First-principles data

We ran HISS on arsenic replacing antimony (As_Sb) in S1 Sb2 Te2 (R-3m, no. 166) (1 in 14) and found that its calculated widest gap near the Fermi level is 0.630 eV and its calculated gap between filled and empty levels is 0.630 eV.
When a sheet of Cr2 Nb1 Se6 (C2/m, no. 12) (2 layers) is calculated with HISS, the net moment is 0.6 μB/atom.
When oxygen replacing chlorine (O_Cl) in Cl6 Cs2 Ir1 Na1 (P-3m1, no. 164) (1 in 18) is calculated with r²SCAN, the net spin moment of the cell is 1 μB and the largest spin moment on one atom is 0.496 μB.
When a (110) film of IrCu (about 8 Å thick ({110} on the underlying tetragonal axes), with Ag for the outermost Cu) is calculated with OFR2, the work function is 5.0 eV.
We ran HSE on neutral antisite silicon on the carbon sublattice (Si_C) in C1 Ge1 Si1 Sn1 (I2_12_12_1, no. 24) (32-atom cell, from the pure elements) and found that its defect formation energy is -0.1 eV.
When the Al2 Ge1 La8(010) surface (C2/m, no. 12) (7.8 Å film) is calculated with LDA, the calculated band gap is 0.0 eV.
We ran GGA-PBEsol on a (110) film of Ba1 Cd1 (about 9 Å thick, with Ca for the outermost Ba) and found that its work function is 3.1 eV.
We ran GGA-PBEsol on Ba1 Lu4 O9 Sr2 (R3, no. 146) and found that its mean electron mass is 0.39 m_e.
When the neutral sulfur self-interstitial (S_i) in As5 S1 Y6 (C2/m, no. 12) (36-atom cell) is calculated with r²SCAN+rVV10, the density of states within about 0.4 eV of the Fermi level is 0.128 states/eV per atom.
When Cr substituting for Mn (site 1 of 5) in Mn14FeCo (P4/mmm) (1 in 28) is calculated with BLYP (remark: doubtful), the density of states within about 0.4 eV of the Fermi level is 1.509 states/eV per atom, the spin polarisation near the Fermi level is 3.12 %, the net spin moment of the cell is 2.215 μB and the largest spin moment on one atom is 0.854 μB.
We ran LDA on a sheet of Al1 P1 S1 Si1 (P3m1, no. 156) (2 layers) (remark: doubtful) and found that its ionization energy is 6.3 eV.
When oxygen replacing chlorine (O_Cl) in Br2 Cl1 H1 K4 (P2/m, no. 10) (1 in 4) is calculated with GGA-PBEsol, the substitution energy is 3.0 eV.
We ran GGA-PBEsol on indium replacing germanium (In_Ge) (site 1 of 2) in germanium(IV) sulfide (Fdd2, no. 43) (1 in 12) and found that its substitution energy is 0.9 eV.
When the Co2 Cu1 Ni1(11-20) surface (R3m, no. 160) (4.9 Å film) is calculated with HSE, the net moment is 1.3 μB/atom.
We ran GGA-PBEsol on B2 VRu (Pm-3m, no. 221) and found that its lattice constant a is 2.971 Å, its density is 9.629 g/cm³, its mean distance to the nearest neighbour is 2.573 Å and its mean distance from V to its 8 nearest neighbours is 2.573 Å. Measurements on VRu (Pm-3m) find a = 2.99 Å (diffraction).
When bismuth replacing sulfur (Bi_S) (site 2 of 3) in monoclinic gallium sesquisulfide (Cc, no. 9) (1 in 18) is calculated with DD-RSH-CAM (remark: doubtful: a hybrid seldom loses a moment, so this one has probably kept a false state from its start), the calculated widest gap near the Fermi level is 1.150 eV, the calculated gap between filled and empty levels is 0.000 eV, the net spin moment of the cell is 0.000 μB and the largest spin moment on one atom is 0.000 μB. Experiment gives undoped Ga2S3 (monoclinic, Cc) a band gap of 3.05 eV (single crystal, 300 K, thermoreflectance).
When the Al3 Cu1 Ru2(100) surface (P4/nmm, no. 129) (8.5 Å film) is calculated with r²SCAN+SOC, the work function is 4.9 eV.
When the Ag4 As2 Ba1(001) surface (P4_2/mnm, no. 136) (8.6 Å film) is calculated with HISS, the calculated band gap is 0.0 eV.
When Al9 Pd2 Sr3 (Immm, no. 71) is calculated with OFR2 (remark: doubtful: it includes the strain energy of another functional's geometry), the energy of formation is -0.4 eV/atom.
When the neutral rubidium vacancy (V_Rb) in Cl5 Nb1 Rb2 Se1 (I4mm, no. 107) (36-atom cell, from the pure elements) is calculated with BEEF-vdW (remark: doubtful: it includes the strain energy of another functional's geometry), the defect formation energy is 4.6 eV.
We ran TM on a sheet of Ce1 H2 O6 P2 (P-3m1, no. 164) (2 layers) and found that its ionization energy is 6.7 eV.
When the (101) surface of TiAu2 (I4/mmm) (6.3 Å film) is calculated with r²SCAN+D3(BJ)-ATM, the work function is 4.7 eV.
We ran r²SCAN+D3(BJ) on Hf3 S2 Se1 Ta1 Te5 (Pm, no. 6) and found that its energy of formation is -1.1 eV/atom.
We ran HSE on a neutral In vacancy (4-fold site) in RhIn2S4 (Imma) (28-atom cell) and found that its density of states within about 0.4 eV of the Fermi level is 0.121 states/eV per atom.